First-principles data

According to DFT (r2SCAN), Ca5Rh3 (P63/mcm, No. 193) has a bulk resistivity times mean free path along the axis where the product is largest of 73.5 ×10⁻¹⁶ Ω m².

According to DFT (r2SCAN), Ba2Pd6GeTe (C2/m) has a ħω_p (intraband, unscreened) of 2.61 eV, a minimum unscreened plasma energy over polarizations of 2.35 eV, a lowest volume plasmon energy E_p of 21.25 eV, a solar absorptivity of the opaque material of 52 %, a luminous transmittance T_lum for a 10 nm thin film of 28 % and a bandwidth of hyperbolic dispersion of 0.00 eV.

At the DFT (r2SCAN) level, Y4AgIn3 (P4/mmm, No. 123) (remark: metallic, and in good metals electrons carry most of the heat) shows a K/G of 2.06, a longitudinal speed of sound of 4.05 km s⁻¹, a transverse wave speed c_T of 2.20 km s⁻¹, an average acoustic velocity of 2.45 km s⁻¹, a Debye temperature of 247 K and a minimum phonon thermal conductivity of 0.54 W/m-K.

At the r²SCAN+rVV10 shifted to the HSE06 gap level, Cs2NaErCl6 (Fm-3m, No. 225) (remark: 4f levels left out) shows a static refractive index n(0) of 1.68, a high-frequency relative permittivity of 2.82, a refractive index at a wavelength of 589 nm of 1.70, an Abbe number (ν_d) of 47, an optical absorption edge at 1 μm⁻¹ (direct transitions only) of 6.89 eV and a calculated energy difference ΔE (absorption onset minus band gap) of 0.18 eV.

According to DFT (r2SCAN), TiNbSn4 (I4/mcm, No. 140) has a mean Bader effective charge Q_B of Ti of 1.14 e, a mean Bader effective charge Q_B of Nb of 0.46 e and a mean Bader effective charge Q_B of Sn of -0.40 e.

At the DFT (r2SCAN) level, Sc2RhIr (Fm-3m, No. 225) shows a density of states at the Fermi level with spin-orbit coupling of 0.25 per eV per atom and a cohesive energy with SOC of 6.02 eV atom⁻¹.

Measurements on Na3Cu(NO3)(P2O7)·3H2O (P21/m) find a volume of 10.88 Å³/atom (150 K, diffraction). According to DFT (r2SCAN), Na3Cu(NO3)(P2O7)·3H2O (P21/m) has a V/N of 10.8 Å^3/atom.

At the r²SCAN+U level, KMn4(PO4)3 (Pnma, No. 62) shows a hole eff. mass (a direction) of 2.7 mₑ and a b-axis hole effective mass of 2.9 mₑ.

At the DFT (r2SCAN) level, Pd2Au5In (Pbam, No. 55) shows a plasma frequency of 4.91 eV, a v_F,rms of 7.91 ×10⁵ m/s, a figure of merit ρ_0λ of 18.1 ×10⁻¹⁶ Ω m², a plasma frequency along the direction where it is lowest of 4.62 eV, a Drude plasma energy (maximum over directions) of 5.24 eV and a resistivity scaling figure of merit ρλ for the best axis of 15.8 ×10⁻¹⁶ Ω m².

According to DFT (r2SCAN), ThIr (Cmcm, No. 63) has a modulus of rigidity of 21.3 GPa, an E-modulus of 60.9 GPa, a Poisson coefficient of 0.43, a volumetric mass density of 15 g/cm3, a bulk modulus under hydrostatic loading of 136 GPa and a universal anisotropic index of 12.

At the DFT (r2SCAN) level, Ti4SnGeN2 (P-6m2, No. 187) shows a ⟨V_Bader⟩(Ti) of 9.7 Å³, a ⟨V_Bader⟩(Sn) of 24.5 Å³, a ⟨V_Bader⟩(Ge) of 21.2 Å³ and a ⟨V_Bader⟩(N) of 11.8 Å³.

According to DFT (r2SCAN), In3Sn3Bi (P-1, No. 2) has a mean Bader effective charge Q_B of In of 0.09 e, a mean Bader effective charge Q_B of Sn of -0.04 e and a mean Bader effective charge Q_B of Bi of -0.15 e.

At the DFT (r2SCAN) level, FeAt3O9 (P63, No. 173) shows a magnitude of the spin contribution to the iron magnetic moment in the presence of SOC of 3.87 μB.

At the DFT (r2SCAN) level, the 193Ir Mössbauer parameters of Mg2Ir5GaB2 (P4/mbm, No. 127) shows an average Mössbauer isomer shift (IS) referenced to iridium metal of -0.51 mm/s.

At the DFT (r2SCAN) level, CsCl-type CoSi shows a ⟨V_Bader⟩(Co) of 10.8 Å³ and a ⟨V_Bader⟩(Si) of 10.3 Å³.

According to r²SCAN+rVV10, C14H28N2O12Zn (P-1, No. 2) has a K/G of 2.31, a longitudinal speed of sound of 4.55 km s⁻¹, a transverse wave speed c_T of 2.38 km s⁻¹, an average acoustic velocity of 2.66 km s⁻¹, a Debye temperature of 391 K and a minimum phonon thermal conductivity of 1.3 W/m-K.

At the DFT (r2SCAN) level, La2Pd4ZnGa3 (P-4m2, No. 115) shows a V/N of 19.6 Å^3/atom.

According to DFT (r2SCAN), SrBeNpN3 (P21/m, No. 11) has a b-axis hole effective mass of 15 mₑ.

According to DFT (r2SCAN), V2MnGe (Ama2, No. 40) has a magnetic moment of 0.21 μB/atom.

At the DFT (r2SCAN) level, Cu5Au (Cmmm, No. 65) shows an elastic stiffness C44 of 73.3 GPa, an elastic stiffness C55 of 78.8 GPa and an elastic stiffness C66 of 73.1 GPa.

According to DFT (r2SCAN), TlNiPaS3 (Cmcm, No. 63) has a V/N of 23.1 Å^3/atom.

When C12H16CdN2O10 (P-1) is measured, the volume is 9.41 Å³/atom (296 K, diffraction). At the r²SCAN+rVV10 level, C12H16CdN2O10 (P-1, No. 2) shows a V/N of 8.8 Å^3/atom.

At the DFT (r2SCAN) level, MgNiSi2 (P21/m, No. 11) (remark: metallic, and in good metals electrons carry most of the heat) shows a κ_el at 300 K from the Wiedemann–Franz relation of 58 W/m-K, a K/G of 2.37, a longitudinal speed of sound of 6.74 km s⁻¹, a transverse wave speed c_T of 3.50 km s⁻¹, an average acoustic velocity of 3.92 km s⁻¹, a Debye temperature of 476 K and a minimum phonon thermal conductivity of 1.3 W/m-K.

At the r²SCAN+rVV10 level, Sr6Sb2AsP (P21/c) shows a modulus of rigidity of 17.2 GPa, an E-modulus of 44.3 GPa, a Poisson coefficient of 0.29, a volumetric mass density of 3.95 g/cm3, a bulk modulus under hydrostatic loading of 34.3 GPa and a universal anisotropic index of 0.22.

At the DFT (r2SCAN) level, Ni4Rh4Ga (I4/mmm, No. 139) shows a magnetisation μ_0M of 0.45 T and a Fermi-level spin polarization of -23 %.

At the DFT (r2SCAN) level, GdB12H12 (Cc) shows a formation energy from the elements of -0.28 eV atom⁻¹.

According to DFT (r2SCAN), AgAuGa2S4 (I-4, No. 82) has a number of electrons in occupied 4p states per Ga atom of 1.7, a number of electrons in occupied 3p states per S atom of 4.7 and an occupied S 3p band center relative to the valence band maximum of -3.62 eV.

At the DFT (r2SCAN) level, Sr2YPd9 (R-3m, No. 166) shows an ε_2 at 0.5 eV excluding the intraband (Drude) term of 43, an ε_2 at 0.75 eV excluding the intraband (Drude) term of 35, an ε_2 at 1 eV excluding the intraband (Drude) term of 43, an ε_2 at 1.25 eV excluding the intraband (Drude) term of 38, an ε_2 at 1.5 eV excluding the intraband (Drude) term of 27 and an ε_2 at 2 eV excluding the intraband (Drude) term of 18.

At the DFT (r2SCAN) level, YCmO4 (R-3m, No. 166) shows an ε_2 at 0.5 eV excluding the intraband (Drude) term of 9.7, an ε_2 at 0.75 eV excluding the intraband (Drude) term of 8.3, an ε_2 at 1 eV excluding the intraband (Drude) term of 8.1, an ε_2 at 1.25 eV excluding the intraband (Drude) term of 6.5, an ε_2 at 1.5 eV excluding the intraband (Drude) term of 5.7 and an ε_2 at 2 eV excluding the intraband (Drude) term of 6.8.

According to r²SCAN+rVV10, C15H10F2N2O5 (Pc, No. 7) has an energy spacing of the two uppermost valence bands of 0.00 eV.

At the hybrid DFT (HSE06) level, K2AgPuCl8 (P2/m, No. 10) shows a calculated direct band gap of 1.56 eV.

At the DFT (r2SCAN) level, Sr2Pd2Cu (C2/c) shows a ⟨V_Bader⟩(Sr) of 19.9 Å³, a ⟨V_Bader⟩(Pd) of 26.9 Å³ and a ⟨V_Bader⟩(Cu) of 22.0 Å³.